Benchmark for C2H3CuO2 (P21/m)

Volume. Calculations give 9.09 Å³/atom with r²SCAN+rVV10. In the lab it is 9.88 Å³/atom (213 K, diffraction).